DFT-r2SCAN predicts that CsZnTlF4 (space group I4mm) (+1% uniaxial strain along [001]) (remark: without LO-TO splitting) has a highest Γ-point phonon frequency of 399 cm^-1. DFT-r2SCAN predicts that TaNb2Au6 (space group R-3m) (at 8 GPa) (remark: without LO-TO splitting) has a highest Γ-point phonon frequency of 201 cm^-1. DFT-PBEsol predicts that dimagnesium silicate (space group #164) (-1.2% uniaxial strain along [1-100]) (remark: without LO-TO splitting) has a highest Γ-point phonon frequency of 958 cm^-1. As measured, unstrained Mg2SiO4 (Fd-3m) has a highest zone-centre phonon of 834 cm⁻¹ (Raman). DFT-HSE06 predicts that AgI5Na4 (space group #71) (remark: without LO-TO splitting) has a highest Γ-point phonon frequency of 160 cm^-1. DFT-r2SCAN gives Ba4O3 (space group #215) (+2.4% biaxial strain in the (111) plane) (remark: without LO-TO splitting) a highest Γ-point phonon frequency of 322 cm^-1. BEEF-vdW gives NbRh (space group P4/mmm) (-0.8% biaxial strain in the (100) plane) (remark: without LO-TO splitting) a highest Γ-point phonon frequency of 219 cm^-1. rev-vdW-DF2 gives HfZrSe3Te (space group P3m1) (remark: without LO-TO splitting) a highest Γ-point phonon frequency of 250 cm^-1. DFT-PBEsol predicts that tungstia (space group #113) (-0.75% biaxial strain in the (001) plane) (remark: doubtful: the cell's symmetry or starting geometry may have kept it from a lower structure; without LO-TO splitting) has a highest Γ-point phonon frequency of 1033 cm^-1. PET-OMat-S (machine-learned potential) predicts that CsYIn2Br6 (space group R3) (remark: without LO-TO splitting) has a highest Γ-point phonon frequency of 168 cm^-1. DFT-r2SCAN gives FeSi-type rhenium monosilicide (remark: without LO-TO splitting) a highest Γ-point phonon frequency of 447 cm^-1. PBEsol+D3(BJ) gives ordered Ga0.25Al0.75As0.25Sb0.75 (space group #156) (+2.4% uniaxial strain along [0001]) (remark: without LO-TO splitting) a highest Γ-point phonon frequency of 349 cm^-1. DFT-r2SCAN gives BeO2 (space group Pa-3) (remark: without LO-TO splitting) a highest Γ-point phonon frequency of 964 cm^-1. EAM (force field) predicts that alpha-Cu4Ti (remark: without LO-TO splitting) has a highest Γ-point phonon frequency of 283 cm^-1. DFT-HSE06 gives Al6O12Sr4Te (space group #217) (remark: without LO-TO splitting) a highest Γ-point phonon frequency of 947 cm^-1. HSE12 gives MnPt3Ga2 (space group P-3m1) (remark: not the ground state; without LO-TO splitting) a highest Γ-point phonon frequency of 216 cm^-1. DFT-PBEsol gives CaNa2O2 (space group #164) (remark: without LO-TO splitting) a highest Γ-point phonon frequency of 408 cm^-1. MACE-MPA-0 (machine-learned potential) gives Sc3TaO (space group Pm-3m) (remark: without LO-TO splitting) a highest Γ-point phonon frequency of 412 cm^-1. DFT-PBEsol gives Br5Cs2ITh (space group #107) (+1.6% uniaxial strain along [100], other dimensions held) (remark: without LO-TO splitting) a highest Γ-point phonon frequency of 189 cm^-1. PET-OMat-S (machine-learned potential) gives InMgP (space group #156) (remark: without LO-TO splitting) a highest Γ-point phonon frequency of 239 cm^-1. DFT-r2SCAN predicts that titanium(IV) selenide (space group #227) (remark: without LO-TO splitting) has a highest Γ-point phonon frequency of 309 cm^-1. PET-MAD-S 1.6 (machine-learned potential) gives In2SSc2 (space group #166) (-1.5% uniaxial strain along [11-20]) (remark: without LO-TO splitting) a highest Γ-point phonon frequency of 357 cm^-1. PET-OMAD-S+D3(BJ) (machine-learned potential) gives sulfurous anhydride (space group #41) (at 1 GPa) (remark: without LO-TO splitting) a highest Γ-point phonon frequency of 1272 cm^-1. As measured, SO2 (Aea2) at ambient pressure has a highest zone-centre phonon of 1322 cm⁻¹ (infrared absorption). rVV10 gives MoO2Br2 (space group Cc) (remark: without LO-TO splitting) a highest Γ-point phonon frequency of 886 cm^-1. HISS predicts that TiCu2Al (space group Fm-3m) (+0.8% biaxial strain in the (001) plane) (remark: without LO-TO splitting) has a highest Γ-point phonon frequency of 307 cm^-1. r²SCAN+D3(BJ) predicts that NbS3SeW (space group #156) (remark: without LO-TO splitting) has a highest Γ-point phonon frequency of 420 cm^-1. MACE-MPA-0 (machine-learned potential) predicts that AlO3Ti (space group #148) (remark: without LO-TO splitting) has a highest Γ-point phonon frequency of 693 cm^-1. DFT (LDA) predicts that AlNY3 (space group #221) (remark: without LO-TO splitting) has a highest Γ-point phonon frequency of 450 cm^-1. DFT-r2SCAN gives CrMn2Ru (space group Fm-3m) (on the lattice of CrMn2Ni) (remark: doubtful: a control may not isolate what it is meant to, or may not be quite as described; without LO-TO splitting) a highest Γ-point phonon frequency of 293 cm^-1. DFT-PBEsol gives ordered In0.5Al0.5P0.25Sb0.5As0.25 (space group #5) (on the lattice of Ga2Al2PSb2As) (remark: without LO-TO splitting) a highest Γ-point phonon frequency of 452 cm^-1. SevenNet-l3i5 (machine-learned potential) predicts that C2NZr3 (space group #139) (remark: without LO-TO splitting) has a highest Γ-point phonon frequency of 571 cm^-1. N12 predicts that rock-salt indium(II) telluride (remark: without LO-TO splitting) has a highest Γ-point phonon frequency of 73 cm^-1. DFT-r2SCAN gives silver(I) dicyanamide (space group #62) (-2% uniaxial strain along [001]) (remark: without LO-TO splitting) a highest Γ-point phonon frequency of 2351 cm^-1.